{"formula": "Hf4IrRh3As4", "sg": "P-43m", "xc": "r²SCAN", "bulk modulus K [GPa]": 170}
{"formula": "Y₃IrAu₂In₃", "sg": "P6̄2m", "xc": "SevenNet-0 (machine-learned potential)", "bulk modulus K [GPa]": 85}
{"formula": "RhPt₂Pd₈", "sg": "C2/m", "xc": "PET-OMat-S (machine-learned potential)", "bulk modulus K [GPa]": 179}
{"formula": "Ag₃Zn₃Al", "sg": "P6₃/m", "xc": "GGA-PBEsol", "bulk modulus K [GPa]": 111}
{"formula": "Sr₂TiSnO₆", "sg": "Fm3̄m", "xc": "GGA-PBEsol", "bulk modulus K [GPa]": 171}
{"formula": "LuO₂", "sg": "C2/m", "xc": "GGA-PBEsol", "bulk modulus K [GPa]": 171}
{"formula": "Al₅Sb₃Se₃", "sg": "Pmm2", "xc": "GGA-PBEsol", "bulk modulus K [GPa]": 35}
{"formula": "SrTeH6", "sg": "C2/m", "xc": "SevenNet-0 (machine-learned potential)", "bulk modulus K [GPa]": 28}
{"formula": "Fe4Pt5Pd", "sg": "P4/mmm", "xc": "PET-OMat-S (machine-learned potential)", "bulk modulus K [GPa]": 186}
{"formula": "HfCoAl", "sg": "P6̄2m", "xc": "GGA-PBEsol", "bulk modulus K [GPa]": 162}
{"formula": "Zr₂BiO₂", "sg": "I4/mmm", "xc": "SevenNet-l3i5 (machine-learned potential)", "bulk modulus K [GPa]": 74}
{"formula": "LiAgAlGaS4", "sg": "I-4", "xc": "r²SCAN", "bulk modulus K [GPa]": 57}
{"formula": "La₄Co₂PdAuC₂", "sg": "I4/mmm", "xc": "PET-OMat-S (machine-learned potential)", "bulk modulus K [GPa]": 91}
{"formula": "Ni₅Al", "sg": "Pmmn", "xc": "SevenNet-0 (machine-learned potential)", "bulk modulus K [GPa]": 204}
{"formula": "Ti₃Se", "sg": "Cmcm", "xc": "MACE-MPA-0 (machine-learned potential)", "bulk modulus K [GPa]": 139}
{"formula": "Fe₃Pd₂", "sg": "P4/mmm", "xc": "GGA-PBEsol", "bulk modulus K [GPa]": 203}
{"formula": "TaMn₄Al₃", "sg": "P4/mmm", "xc": "GGA-PBEsol", "bulk modulus K [GPa]": 180}
{"formula": "Al2Se2Te", "sg": "I41md", "xc": "PET-OMAD-S+D3(BJ) (machine-learned potential)", "bulk modulus K [GPa]": 26}
{"formula": "Pu4Sb3P", "sg": "Pm-3m", "xc": "GGA-PBEsol", "bulk modulus K [GPa]": 68}
{"formula": "BaCaFeN₂", "sg": "C2/m", "xc": "GGA-PBEsol", "remark": "not the ground state", "bulk modulus K [GPa]": 59}
{"formula": "Au₈Ag₃In₂", "sg": "Cmmm", "xc": "r²SCAN", "bulk modulus K [GPa]": 107}
{"formula": "B2 CoAl", "sg": "Pm3̄m", "xc": "EAM (force field)", "bulk modulus K [GPa]": 131, "experimental value": "bulk modulus = 162 GPa"}
{"formula": "oP10-CrB₄", "xc": "HSE06", "bulk modulus K [GPa]": 300, "experimental value": "bulk modulus = 230 GPa (powder, high-pressure X-ray diffraction)"}
{"formula": "Zr4Ta2NbVGe4", "sg": "C2/m", "xc": "PET-OMAD-S (machine-learned potential)", "bulk modulus K [GPa]": 141}